hexagonal Y₂MnGa₃ in P6₃/mmc, #194 / optB88-vdW / net magnetization: 0.45 μB per atom
Cs3F2Cl in P-3m1 / r²SCAN+D4 / volume per atom: 31.2 A^3/atom
monoclinic Y₃ScAl₄O₁₂ in Pm, #6 / HSE06 / computed energy gap: 6.60 eV
ScPS4, sheet / N12-SX / computed widest band gap in the vicinity of the Fermi level: 3.122 eV / computed ε(lowest unoccupied) − ε(highest occupied): 3.122 eV
C15 NbCr₂, indium atom occupying a chromium lattice site, on 1 of 16 sublattice sites / HSE06 / substitution energy E_sub: -0.06 eV
orthorhombic Ca₂CoNiN₂ in Pmmm, #47 / r2SCAN / unit cell dimension a: 3.487 Å / unit-cell edge length b: 3.524 Å / cell length c: 7.084 Å
Cs2VF4 in I4/mmm, (001) surface, 21.9 Å film / PBEsol (remark: not the ground state; doubtful: the k-mesh, or the interpolation on it, may be too coarse) / net magnetization: 0.43 μB per atom
trigonal Au₄Ga₃Sn₃ in P3m1, #156, neutral gallium-on-gold antisite defect (site 2 of 4), 40-atom supercell, elemental reference states / PBEsol / energy of formation: 0.61 eV
(110) orthorhombic Pt₃Ni surface in Pmmm, #47, 6.6 Å slab / LDA / net magnetization: 0.42 μB per atom
(101̄1) rhombohedral strontium titanium trioxide surface in R3̄, #148, 4.4 Å slab / PBEsol+U / computed direct band gap: 4.106 eV [measured: bulk SrTiO3 (cubic perovskite, Pm-3m): smallest direct gap 3.77 eV (single crystal, 300 K, spectroscopic ellipsometry)]
monoclinic Hf₃BSe₃ in P2₁/m, #11 / r2SCAN / DOS near EF (about ±0.4 eV): 0.225 states/eV per atom
L12 Fe₃Pt in Pm3̄m, #221, tin atom occupying a platinum lattice site, on 1 of 8 sublattice sites / PBEsol / substitution energy E_sub: 0.40 eV
monoclinic Ru₂O₅ in C2/c, #15, chlorine atom occupying an oxygen lattice site (site 3 of 3), on 1 of 20 sublattice sites / HSE12 / DOS near EF (about ±0.4 eV): 0.187 states/eV per atom
monoclinic Hf₂TiCrC₄ in C2/m, #12 / r2SCAN (remark: without LO-TO splitting) / ω_max(Γ): 710 cm⁻¹
half-Heusler NiMnSb in F-43m, neutral Sb interstitial, 24-atom cell, from the pure elements / PET-OMat-S (machine-learned potential) / energy of formation: 2.24 eV
UCuAs2 in P4/nmm, (100) surface, 7.8 Å film / r2SCAN / net magnetization: 0.51 μB per atom
cubic tricopper nitride in Pm3̄m, #221, cobalt atom occupying a copper lattice site, on 1 of 24 sublattice sites / r²SCAN+rVV10 / total spin moment per cell: 2.001 μB / highest spin moment of any atom: 1.717 μB
(110) tetragonal Mg₄MnPd₅ surface in P4/mmm, #123, 4.3 Å slab / HSE12s (remark: not the ground state) / net magnetization: 0.49 μB per atom
La5FeAg2, (010) film, about 12 Å thick (on the ordered crystal's own axes), with Y for the outermost La / PBEsol (remark: doubtful) / mean nearest-neighbour distance: 2.795 Å / distance from a substituted site to the nearest host atom in the film: 2.587 Å
trigonal VMo₃Ga₂C₂ in P3m1, #156 / r²SCAN+D3(BJ)+SOC / DOS near EF (about ±0.4 eV): 0.567 states/eV per atom
Au3In4Sb2 in Immm, (010) surface, 9.4 Å film / r2SCAN / workfunction: 4.48 eV
(101̄0) hexagonal Mn₆Ge₂P surface in P6̄2m, #189, 21.9 Å slab / HSE06 (remark: doubtful: it includes the strain energy of another functional's geometry) / surface energy σ: 1.22 J/m^2
orthorhombic SrAuGa₂Sn in Imm2, #44 / r2SCAN / unit cell dimension a: 4.389 Å / unit-cell edge length b: 4.653 Å / cell length c: 11.34 Å / density ρ: 7.780 g cm⁻³ / mean nearest-neighbour distance: 2.782 Å / minimum interatomic distance: 2.518 Å
orthorhombic Hf₂ZrCo₂Si₃ in Cmcm, #63, neutral silicon vacancy (next to 2 Co, 4 Hf and 3 Zr), 48-atom supercell, elemental reference states / PET-MAD-S 1.6 (machine-learned potential) / energy of formation: 3.65 eV